First-principles data

Calculations on the (110) surface of Cs2HfCl6 (Fm-3m) (10.9 Å film) with r2SCAN meta-GGA yield a theoretical smallest valence-to-conduction band gap at the same k-point of 4.538 eV. In the lab, bulk Cs2HfCl6 (Fm-3m) shows an optical gap of 5.6 eV (powder, photoluminescence excitation maximum of the intrinsic 375 nm emission).
With PBEsol+D3(BJ), we obtain for ordered CdTe0.75S0.25 (No. 215) a m_e* of 0.07 mₑ.
Calculations on ordered Sn0.75Ge0.25Se2 (No. 164) with PBE+D3(BJ) yield an E_form of -0.3 eV atom⁻¹.
Calculations on the (001) surface plane of dicopper antimonide (Cu2Sb) (No. 129) (thickness t = 6.2 Å) with DFT-LDA (remark: doubtful) yield a density of states within about 0.2 eV of the Fermi energy of 0.363 states/eV per atom.
Calculations on ordered Al0.625Ga0.375Te0.375Se0.375S0.25 (No. 6) with r2SCAN+D3(BJ) yield a mean atomic volume of 26 Å³ per atom.
With PBE+D3(BJ), we obtain for a two-dimensional crystal of Zn2PBr (No. 160) (3L) a cleaving energy of 0.3 J m⁻².
With DFT-LDA, we obtain for a two-dimensional crystal of ZnSiCS (No. 160) (layer count 1) a density of states within about 0.2 eV of the Fermi energy of 0.277 states/eV per atom.
With rev-vdW-DF2, we obtain for a sheet of InCr3O4Cl4 (Fmm2) (1 layer) (remark: doubtful) an electron affinity (EA) of 4.8 eV.
Calculations on ordered Si0.375Ge0.625 (No. 215) with DFT (PBEsol) yield a mean atomic volume of 22 Å³ per atom.
With PBE0@PBE, we obtain for orthorhombic zinc monoantimonide (No. 61) a theoretical bandgap of 1.1 eV. When ZnSb (Pbca) is measured, the band gap is 0.53 eV (orthorhombic Pbca).
With DFT (PBEsol), we obtain for the (111) surface plane of palladium (Pd) (thickness t = 9.0 Å) a WF of 5.4 eV. In the lab, the (111) surface of Pd (Fm-3m) shows a work function of 5.67 eV ((111) face, from a review of measurements).
Calculations on the (100) surface plane of WRuN (No. 129) (thickness t = 7.0 Å) with PET-OMat-S (machine-learned potential) yield a γ_surf of 2.9 J m⁻².